C4H18Cl4CoN8O4 (P21/c): theory against experiment

Volume: experiment: 10.38 Å³/atom (293 K, diffraction) | calculated: r2SCAN+rVV10 9.9 Å³/atom